LDA run on NpRu2Si2 (space group I4/mmm, No. 139), (100)-oriented surface, 4.1 Å film finished: work function = 4.77 eV
r²SCAN run on Co2Ni8Zn (space group C2/m, No. 12), (001)-oriented surface, 10.6 Å film finished: work function = 4.50 eV
r²SCAN run on Rh2CuSi (space group Fm-3m, No. 225) finished: lattice constant a = 5.839 Å
PBEsol run on Sc8Sn3GeSe4 (space group R-3m, No. 166) finished: density = 5.313 g/cm³, mean distance to the nearest neighbour = 2.753 Å, lattice constant a = 7.749 Å, lattice constant c = 19.91 Å, mean distance from Ge to its 6 nearest neighbours = 2.749 Å, mean distance from Sn to its 6 nearest neighbours = 2.847 Å
HSE06 run on Sc6GaN7 (space group I4/mmm, No. 139), magnesium substituting for scandium (site 1 of 3), 3.33% Mg finished: calculated widest gap near the Fermi level = 0.994 eV, calculated gap between filled and empty levels = 0.000 eV
r²SCAN run on beta-MoB2 (space group R-3m, No. 166), indium substituting for molybdenum, 12.5% In finished: density of states within about 0.4 eV of the Fermi level = 0.224 states/eV per atom
r²SCAN run on CaMg8Y3 (space group P3m1, No. 156), lanthanum substituting for yttrium (next to 3 Ca, 12 Mg and 1 Y), 1 in 9 finished: lattice constant a = 6.104 Å, lattice constant c = 9.950 Å, mean distance from the doped site to its 16 nearest neighbours = 3.650 Å, change in volume per atom = 0.776 %
PBEsol run on Pd2Pt3Ni2 (space group Fmm2, No. 42) finished: magnetic moment = 0.27 μB per atom
r²SCAN run on Fe10Si (space group C2/m), (100) surface, 5.0 Å film finished: mean distance to the nearest neighbour = 2.423 Å, distance between the film's outermost nuclei = 4.507 Å, shortest distance between two atoms = 2.373 Å
r²SCAN run on AuAg2In (space group I-4m2), Hg substituting for In, 1 in 8 (remark: doubtful: the k-mesh, or the interpolation on it, may be too coarse) finished: lattice constant a = 4.196 Å, lattice constant c = 8.333 Å
vdW-DF2 run on Cs2MgI4 (space group I4/mmm, No. 139) finished: bulk modulus = 13 GPa
rVV10 run on Ga5Al3Se4S4 (space group P3m1, No. 156), antimony substituting for sulfur (site 1 of 4), 1 in 12 finished: calculated widest gap near the Fermi level = 0.231 eV, calculated gap between filled and empty levels = 0.000 eV
r2SCAN+SOC run on CaZnSn (space group F-43m, No. 216), neutral tin vacancy, 24-atom cell finished: density of states within about 0.4 eV of the Fermi level = 0.196 states/eV per atom
HSE12s run on MgTi2Pt2 (space group P4/mbm), (100) surface, 7.5 Å film finished: calculated band gap = 0.00 eV
MACE-MPA-0 (machine-learned potential) run on Zn2Ga2Al3 (space group C2/m), (100) surface, 17.1 Å film finished: surface energy = 0.69 J/m²
GFN1-xTB (tight binding) run on NbMoS2Se2 (space group P3m1, No. 156), antimony substituting for selenium (next to 3 Nb), 1 in 8 (remark: doubtful: it relaxed to a cell whose proportions differ from the given one's by over 8%) finished: density of states within about 0.4 eV of the Fermi level = 0.625 states/eV per atom
r²SCAN run on kotulskite (PdTe) (space group P6_3/mmc, No. 194), (10-10)-oriented surface, 14.4 Å film finished: work function = 4.93 eV
r²SCAN run on Mg5ZnSc3As6 (space group R3, No. 146) finished: volume = 20.7 Å³ per atom
r²SCAN run on Fr2HCl (space group R-3m, No. 166) finished: electron effective mass = 0.46 electron masses
r²SCAN run on Rh2Ni3, thin film exposing the (0001) face, about 10 Å thick ({111} on the underlying cubic axes), with Pt for the outermost Ni finished: work function = 5.67 eV
HSE06 run on Mg3HgS4 (space group Cmmm, No. 65), neutral mercury vacancy, 32-atom cell, from the pure elements (remark: doubtful: it includes the strain energy of another functional's geometry) finished: formation energy = 2.55 eV
r2SCAN+SOC run on Ba2Au3InGa4 (space group P-4m2, No. 115), neutral gallium antisite on the gold site (4-fold site), 30-atom cell, from the pure elements (remark: doubtful: it includes the strain energy of another functional's geometry) finished: formation energy = 0.21 eV
HISS run on Li2CaBr4 (space group C2/m, No. 12), (110)-oriented surface, 8.1 Å film finished: calculated band gap = 6.15 eV
r²SCAN run on monoclinic ZrO2 (space group P21/c), Sn substituting for Zr, 1 in 8 finished: substitution energy = 6.16 eV
MACE-MPA-0 (machine-learned potential) run on La3Cu2Sn2 (space group Immm, No. 71), (100)-oriented surface, 8.8 Å film finished: surface energy = 0.89 J/m²
B3PW91 run on Cu3AgZn2Si2Te8 (space group C2, No. 5) finished: calculated band gap = 1.34 eV
LDA run on Pb2SeTe (space group R3m), (11-20) surface, 8.7 Å film finished: electron affinity = 3.85 eV
PBEsol run on FeSb2 (space group Pnnm) finished: lattice constant a = 5.774 Å, lattice constant b = 6.429 Å, lattice constant c = 3.119 Å, density = 8.589 g/cm³, mean distance to the nearest neighbour = 2.525 Å, shortest distance between two atoms = 2.525 Å; vs experimental value: a = 5.82, b = 6.52, c = 3.19 Å (marcasite, single crystal, on the paper's own axes), density = 8.27 g/cm³ (marcasite, from X-ray cell)
LDA run on K2TaRuO6 (space group Fm-3m, No. 225), molybdenum substituting for tantalum, 1 in 4 (remark: not the ground state; doubtful) finished: density of states within about 0.4 eV of the Fermi level = 0.430 states/eV per atom, spin polarisation near the Fermi level = 7.09 %, net spin moment of the cell = 4.464 μB, largest spin moment on one atom = 0.775 μB
HSE06 run on NbRuSi (space group P-62m) finished: density of states within about 0.4 eV of the Fermi level = 0.439 states/eV per atom
MACE-MPA-0 (machine-learned potential) run on Ta4Ag7PdCu4 (space group I4mm, No. 107) finished: shear modulus (Hill average) = 37.77 GPa, Young's modulus (Hill average) = 102.8 GPa, highest zone-centre vibration of the computed cell = 182.0 cm⁻¹, energy of mixing from TaAg2Cu and TaPd2Cu in the P4/mmm structure = 3.021 meV/atom, Poisson's ratio (Hill average) = 0.360, longitudinal speed of sound in a polycrystal = 3.817 km/s
PBEsol run on GeGa2Te4 (space group I-4, No. 82) finished: formation energy = -0.13 eV per atom